We ran LDA on the neutral point defect V_Ir in pyrochlore Ir₂Pb₂O₇ (44-atom simulation cell) (remark: doubtful: the moment doesn't fit the electron count, so bands are partly filled on this k-mesh) and found that its net spin magnetization integrated over the cell is 2.592 Bohr magnetons and its largest local spin magnetic moment μ_spin is 0.346 Bohr magnetons. We ran HSE06@PBE on the (110) surface of GeSiO4 (space group C2221) (5.1 Å film) and found that its electron affinity is 3.71 eV. When the (001) surface of pyrite-type germania (4.8 Å thin film) is calculated with PBE, the nearest-neighbor distance averaged over all atoms is 1.845 Å, the slab thickness between the outermost nuclei is 3.910 Å and the shortest interatomic contact is 1.796 Å. We ran rev-vdW-DF2 on a sheet of BN (space group P-6m2) (3 layers) (remark: doubtful) and found that its calculated E_g is 4.39 eV. Experiment gives BN (P-6m2) an optical gap of 5.83 eV (film, 1 layer, UV-vis absorption). We ran PET-OMat-S (machine-learned potential) on boron subphosphide (space group R3̄m) and found that its ΔE_f is -0.27 eV/atom. Measurements on B6P (R-3m) find a formation enthalpy of -129.7 kJ/mol (298 K, from white phosphorus; uncertainty up to 25 kcal/mol; assumed Debye temperature used, vapour equilibrium). When a sheet of lead selenide (space group Cmcm) (2-layer) is calculated with rev-vdW-DF2, the electron affinity is 3.56 eV. In experiments on PbSe (Fm-3m), the electron affinity is 4.2 eV. We ran r2SCAN on the point defect Ga_Ge in Li₂PbGeS₄ (space group I4̄2m) (1 out of 4) and found that its lattice constant a is 6.461 Å, its lattice parameter c is 8.022 Å and its volume change per atom is 0.195 %. When the (001) surface of V-W compound VW₂ (space group Fmmm) (6.5 Å thin film) is calculated with PBEsol, the nearest-neighbor distance averaged over all atoms is 2.582 Å, the slab thickness between the outermost nuclei is 4.131 Å and the shortest interatomic contact is 2.582 Å. When tetragonal BaNi2As2 (space group I4/mmm) is calculated with SevenNet-0 (machine-learned potential), the ΔE_f is -0.68 eV/atom. When the (110) surface of hieratite (potassium fluorosilicate) (5.8 Å thin film) is calculated with PBE, the nearest-neighbor distance averaged over all atoms is 1.951 Å, the slab thickness between the outermost nuclei is 5.038 Å and the shortest interatomic contact is 1.706 Å. We ran PBEsol on a neutral Hf vacancy in HfZrN2 (space group P-3m1) (32-atom cell) and found that its density of states N(E) averaged over approximately E_F ± 0.4 eV is 0.267 states/eV per atom. We ran PBE+D3 on a sheet of BiSbSe₂Te (space group R3m) (3-layer) and found that its electron affinity is 4.77 eV. We ran MACE-MPA-0+D3(BJ) (machine-learned potential) on a sheet of Sn₂SeS₃ (space group P3̄m1) (3-layer) and found that its cleavage energy is 0.36 J/m^2. We ran PW91 on the (001) surface of ZnS2 (space group Pa-3) (12.0 Å film) and found that its IP is 5.19 eV. We ran r2SCAN+D3(BJ)-ATM on the (101̄1) surface of carbon (space group R3̄) (d_slab = 10.3 Å, hydrogen termination) and found that its electron affinity is 0.65 eV. We ran PBE on MnRh (space group Pm-3m) (remark: doubtful: it includes the strain energy of another functional's geometry) and found that its ΔE_f is -0.17 eV/atom. We ran PBEsol on the (112̄0) surface of MgZnSSe (space group P3m1) (7.9 Å thin film) and found that its specific surface energy is 0.37 J/m^2. When SnSiO4 (space group C2221) is calculated with r2SCAN (remark: doubtful: it includes the strain energy of another functional's geometry), the ΔE_f is -2.24 eV/atom. We ran r2SCAN on the point defect N_O (site 3 of 4) in LiTi₂O₄ (lithium titanium oxide) (space group Imm2) (1 out of 20) and found that its lattice constant a is 3.802 Å, its lattice parameter b is 4.048 Å, its lattice parameter c is 9.092 Å, its average nearest-neighbor distance at the 5-coordinate dopant site is 1.980 Å and its volume change per atom is 0.984 %. When Zn₂PBr (space group P3m1) is calculated with r2SCAN, the lattice constant a is 3.983 Å, the lattice parameter c is 6.993 Å, the density ρ is 4.177 g/cm³, the nearest-neighbor distance averaged over all atoms is 2.360 Å and the average bond length from Br to its 3 closest atoms is 2.643 Å. When GaAlAsSb (space group R3m) (under +0.8% of biaxial strain in the (0001) plane (on the ordered crystal's own axes)) is calculated with PBE+D4, the calculated maximum gap around the Fermi energy is 0.351 eV and the calculated ε(lowest unoccupied) − ε(highest occupied) is 0.351 eV. We ran PBEsol on the (100) surface of RhNiAs (rhodium nickel arsenide) (space group P4/nmm) (5.3 Å thin film) (remark: doubtful) and found that its density of states N(E) averaged over approximately E_F ± 0.2 eV is 0.675 states/eV per atom. When a sheet of antimony triselenide (space group Pnma) (1-layer slab) is calculated with LDA, the IP is 5.31 eV. In experiments on Sb2Se3 (orthorhombic, Pbnm setting, Pnma), the ionisation energy is 5.13 eV ((100) face, XPS valence band edge and secondary electron cut-off). We ran PW91 on Na₃LiH₄ (sodium lithium hydride) (space group Pm3̄m) and found that its volume per atom is 13.0 Å3/atom. We ran PBEsol on the (11-20) surface of WSiC2 (space group R3m) (9.3 Å film) and found that its work function φ is 4.73 eV. When the (010) surface of loellingite iron diarsenide (8.8 Å thin film) is calculated with rSCAN (remark: doubtful: it includes the strain energy of another functional's geometry), the specific surface energy is 1.41 J/m^2. We ran PET-OMAD-S+D3(BJ) (machine-learned potential) on GaAl₃B₂N₆ (space group Cm) and found that its Hill-averaged shear modulus G_H is 141.0 GPa, its modulus of elasticity (Hill average) is 353.5 GPa, its ν (Hill average) is 0.253, its Vickers hardness H_V from an empirical formula is 21.30 GPa, its polycrystalline longitudinal sound velocity is 10.30 km/s and its transverse acoustic velocity v_T in polycrystalline form is 5.923 km/s. When the (100) surface of matlockite-type BaFCl (4.4 Å thin film) is calculated with PBE, the specific surface energy is 0.27 J/m^2. When the point defect Cd_Al in zinc-blende aluminum nitride (1 out of 27) is calculated with r2SCAN (remark: doubtful), the energy of substitution is 6.46 eV. When ZrTiSiGe (space group P2₁/m) is calculated with PBEsol, the calculated E_g is 0.00 eV. When the (10-10) surface of Ti3CN2 (space group P-3m1) (7.9 Å film) is calculated with PBE, the work function φ is 3.89 eV. We ran SevenNet-0 (machine-learned potential) on the neutral point defect V_Si (6-fold site) in cubic silicon nitride (N-rich case, periodic cell with 28 atoms) and found that its defect formation enthalpy ΔH_f is 7.33 eV.